crystal	symmetry	case	experiment	functional	remark	result
lanthanum copper oxyselenide	P4/nmm	-	-	PBEsol	-	enthalpy of formation -2.1 eV per atom
BiAsSeTe₂	R3m	atomically thin sheet, 2-layer-thick film	-	PBE+D3(BJ)	doubtful	ionisation energy 5.0 eV
B2 CoFe	Pm3̄m	-	ordered moment = 3 μB (CuZn type, for Fe, ordered state)	PBE	-	mean density of states in a window of roughly ±0.2 eV centred on EF 0.669 states/eV per atom; degree of spin polarisation around EF -58.27 %; largest local spin magnetic moment μ_spin 2.793 Bohr magnetons
LiBiBa6N2	P-6m2	-	-	PBEsol	-	E_mix (ref. LiBa₃N and BiBa₃N, both P63/mmc) 41.96 meV per atom
ordered In₀.₅Ga₀.₅AlO₃	R3	Mg substitutional on In, site fraction 1/4	-	PBE	-	substitutional energy -0.8 eV
(112̄0)-oriented ordered Ga₀.₅Al₀.₅N surface	P3m1	film 6.3 angstroms in thickness	-	PBEsol	-	surface energy per unit area 2.1 J/m^2
(100)-oriented ordered InSe₀.₅S₀.₅ surface	Pmn2₁	film 6.1 angstroms in thickness	-	HSE06@PBE	-	ionisation energy 5.9 eV
Ru-Ir compound Ru₃Ir₅	Amm2	Cu substitutional on Ru (site 1 of 3), dopant: Cu, 16.7%	-	PBEsol	-	mean density of states in a window of roughly ±0.4 eV centred on EF 0.950 states/eV per atom
(112̄0)-oriented AuCu₃OS surface	R3m	film 6.6 angstroms in thickness	-	PBE	-	calculated bandgap 1.0 eV
WSSe	C2/m	-	WSSe (alloy, P63/mmc): optical gap = 1.77 eV (1 layer, micro-photoluminescence peak)	LDA	-	calculated minimum vertical band gap 1.318 eV
indium sodium oxide (InNa₃O₂)	Pmmm	Zn substitutional on In, site fraction 1/4	-	PET-MAD-S 1.6 (machine-learned potential)	-	substitutional energy -0.8 eV
MgO	Fm-3m	-	volume = 9.28 Å³/atom (77 K, diffraction)	PBE	-	cell volume per atom 10 A^3/atom
1T-hafnium diselenide	P3̄m1	atomically thin sheet, 2-layer-thick film	-	PBE+D3(BJ)	-	cleavage energy 0.5 J/m^2
ordered Mg₀.₅Cd₀.₂₅Zn₀.₂₅O	P3m1	Cl substitutional on O (next to 1 Mg and 3 Zn), dopant: Cl, 6.25%	-	PBE+D3	-	calculated widest gap in the density of states around EF 0.814 eV; calculated gap between the highest occupied and lowest unoccupied levels 0.000 eV
arsenic tritelluride	-	S substitutional on As (6-fold site) in a sheet, site fraction 1/12	-	HSE03	doubtful: the step to a band edge, which was taken from another method's bands, may not hold here	calculated widest gap in the density of states around EF 0.371 eV; calculated gap between the highest occupied and lowest unoccupied levels 0.000 eV
GeBi₂Te₄	-	neutral Ge monovacancy in a sheet, biaxial strain ε∥ = +1%, cell size 28 atoms	-	PBE	doubtful	net magnetic moment of the simulation cell (spin only) 0.000 Bohr magnetons
ordered Sn₀.₇₅Si₀.₂₅O₂	P2/m	-	-	PBE	-	cell volume per atom 11 A^3/atom
Ni-Ga-Bi compound Ni₂GaBi	Pmn2₁	-	-	AM05	doubtful: the k-mesh, or the interpolation on it, may be too coarse	mean density of states in a window of roughly ±0.2 eV centred on EF 0.590 states/eV per atom
Al₆PAs₅	P3m1	neutral Al monovacancy (site 6 of 6), 48-atom supercell	-	PBE	-	largest local spin magnetic moment μ_spin 0.182 Bohr magnetons
VWGe2Si2	P4/mmm	(110) surface, 6.8 Å film	-	PBEsol	-	mean density of states in a window of roughly ±0.2 eV centred on EF 0.931 states/eV per atom
Ge2SiC3	Cm	Sb substituting for Ge (3-fold site), 1 in 12	-	PET-MAD-S 1.6 (machine-learned potential)	-	substitutional energy 1.9 eV
HfZr2Ti2N5	Cm	C substituting for N (next to 1 Hf, 1 Ti and 4 Zr), 1 in 15	-	r2SCAN+D3(BJ)-ATM	-	mean density of states in a window of roughly ±0.4 eV centred on EF 0.362 states/eV per atom
SnC₃Si₈	Cm	-	-	PBEsol	-	crystallographic density Dx 3.389 g/cc; mean distance to the closest neighbouring atom 1.939 Å; lattice parameter a 6.090 Å; unit cell dimension b 10.51 Å; lattice parameter c 6.138 Å; conventional unit-cell parameter β 108.9 degrees
(001)-oriented cesium iodide surface	Fm3̄m	film 11.5 angstroms in thickness	CsI (Pm-3m): ionisation energy = 6.4 eV (photoemission threshold)	HSE06@PBE	-	ionisation energy 6.1 eV
K3P	P63/mmc	(0001) surface, 20.3 Å film	-	PBE+D3	-	ionisation energy 2.1 eV
CdPtF6	R-3	In substituting for Pt, 1 in 4	-	r²SCAN	-	calculated widest gap in the density of states around EF 2.373 eV; calculated gap between the highest occupied and lowest unoccupied levels 0.000 eV
ordered Ge₀.₂₅Si₀.₇₅	P4̄m2	P substitutional on Si (next to 4 Si), site fraction 1/24	-	PBEsol	-	lattice parameter a 3.867 Å; lattice parameter c 5.473 Å; avg. dopant–NN distance (4 neighbors) 2.337 Å; atomic volume change ΔΩ/Ω0 -0.843 %
β-gallium selenide	P6₃/mmc	atomically thin sheet, 1 monolayer	GaSe (P63/mmc): band gap = 3.5 eV (film, doped, 1 layer, 77 K, scanning tunnelling spectroscopy)	HSE06@PBE	-	calculated bandgap 2.9 eV
Pd-Al compound PdAl₂	Fm3̄m	(111) surface, film 13.7 angstroms in thickness	-	PBE	-	mean distance to the closest neighbouring atom 2.541 Å; film thickness (nucleus to nucleus) 11.49 Å; shortest interatomic distance 2.497 Å
zirconium aluminum nitride (Zr₂AlN₃)	I4/mmm	-	-	revPBE	-	calculated bandgap 0.0 eV
BiTeI	P3m1	neutral I-on-Te antisite, 27-atom cell	undoped BiTeI (P3m1): band gap = 0.38 eV	r2SCAN+D3(BJ)	-	calculated widest gap in the density of states around EF 1.517 eV; calculated gap between the highest occupied and lowest unoccupied levels 0.000 eV
MgGeTi₂O₆	R3	-	-	PBE0	-	calculated bandgap 3.3 eV